ordered Sc0.6Al0.4N (R-3m) was studied in HSE06 hybrid DFT, where its computed band gap equals 1.56 eV.
Within N12, ordered NbAs0.125P0.875 (Cmm2) is found to have a computed band gap of 0.00 eV.
Bi2Mg2Ca (P-3m1) (at 2 GPa) was studied in DSH, where its computed band gap equals 1.10 eV.
HfSi5Mo2Ru4 (I4/mmm) was studied in GGA-PBEsol, where its computed band gap equals 0.00 eV.
Within GGA-PBEsol, Ba2HfZrO6 (Fm-3m) is found to have a computed band gap of 3.34 eV.
CuNiZrSi2 (I-4m2) (+2.4% uniaxial strain along [100]) was studied in DFT-LDA, where its computed band gap equals 0.00 eV.
Within HSE06 hybrid DFT, Y2S2Te (Immm) is found to have a computed band gap of 2.64 eV.
TaCsOBrCl3 (P1) was studied in r2SCAN meta-GGA, where its computed band gap equals 2.98 eV.
BiSnF5 (C2/c) was studied in r2SCAN meta-GGA, where its computed band gap equals 3.55 eV.
Within HSE12s, In3Zr5 (Cmmm) (on the lattice of Ti5In3) is found to have a computed band gap of 0.00 eV.
Within HSEsol, NiCu2 (I4/mmm) (on the lattice of NiAu2) is found to have a computed band gap of 0.00 eV.
Within PBEsol+DMFT, MgTi2CSn (P4/mmm) is found to have a computed band gap of 0.00 eV.
Within GGA-PBEsol, Cd3MgSeTe3 (P3m1) (+1.5% uniaxial strain along [11-20]) is found to have a computed band gap of 0.50 eV.
Within HISS, AlMoTi (P6_3/mmc) is found to have a computed band gap of 0.00 eV.
In2Te5 (C2/m) (+2.25% uniaxial strain along [010], other dimensions held) was studied in HSE06+D3(BJ), where its computed band gap equals 0.94 eV.
Within HSE06 hybrid DFT, GaZn2Ti (P4/mmm) (on the lattice of VZn2Ga) is found to have a computed band gap of 0.00 eV.
Within B1WC, BiPO4 (Cmcm) is found to have a computed band gap of 5.11 eV. Measurements on BiPO4 (P21/c) find an optical gap of 3.8 eV (from a Tauc plot for an indirect gap, at an unstated temperature, by diffuse reflectance, on a powder).
ordered CdSe0.125Te0.875 (P-42m) (on the lattice of Hg8SeTe7) was studied in GW (G0W0@r2SCAN), where its computed band gap equals 1.56 eV.
Within HSE06 hybrid DFT, wurtzite MgSe (P63mc) (+2.25% uniaxial strain along [1-100]) is found to have a computed band gap of 3.55 eV. As measured, unstrained MgSe (zincblende, F-43m) has a band gap of 4.0 eV.
Within vdW-DF-C09, Al2Ga2InSb5 (I-4m2) is found to have a computed band gap of 0.28 eV.
AuAgRb2S2 (P-6m2) was studied in HSE06 hybrid DFT, where its computed band gap equals 0.25 eV.
AlZn2Rh4Hf (P4/mmm) was studied in GGA-PBEsol, where its computed band gap equals 0.00 eV.
ordered WGe0.5Si1.5 (Amm2) was studied in HSE06 hybrid DFT, where its computed band gap equals 0.00 eV.
Within GAM, Ag2GeTe2S (Cmc2_1) (at 1 GPa) (remark: doubtful: the gap is so narrow that the bands may be crossed or inverted) is found to have a computed band gap of 0.11 eV.